Q: What does an estimate of Ce³⁺'s light (r²SCAN+U ΔSCF and a learned potential's force constants, scaled to measurement) give for Ba2Ca2(PO4)2(SeO3) (P21/c) (site: Ba2) (remark: in a strongly distorted host)?
A: The estimated energy of Ce³⁺'s 5d-4f emission is 3.63 eV.

Q: What does r²SCAN+rVV10 give for a neutral tellurium-site vacancy in TmAgTe2 (P3m1) (under tellurium-rich conditions)?
A: The defect formation energy is 1.95 eV.